Simulation summary

Crystal & Space group & System & Method & Remark & Volume per atom [Å³ per atom] & observed \\
\hline
RhPb & P6/mmm & - & rVV10 & - & 22.3 & volume 20.61 Å³/atom (diffraction) \\
portlandite calcium hydroxide & - & - & GGA-PBE & - & 11.4 & volume 10.97 Å³/atom (298 K, diffraction) \\
hexagonal cadmium selenide & - & geometry optimized at the r²SCAN+rVV10 level & AFQMC & in a supercell of 12 atoms, carried to the infinite crystal by the RPA & 28.1 & volume 28.05 Å³/atom (diffraction) \\
Lu$_{5}$Sn$_{3}$ & #193 & - & MS2 & - & 25.2 & - \\
kesterite copper zinc germanium sulfide & - & - & MS2 & - & 18.5 & - \\
hcp osmium & - & - & r2SCAN+D3 & - & 13.9 & volume 13.98 Å³/atom (diffraction) \\
LaNiO$_{2}$ & #123 & - & LAK & - & 13.7 & - \\
Na2WO4 & Fd-3m & - & revPBE & - & 14.8 & volume 13.59 Å³/atom (298 K, diffraction) \\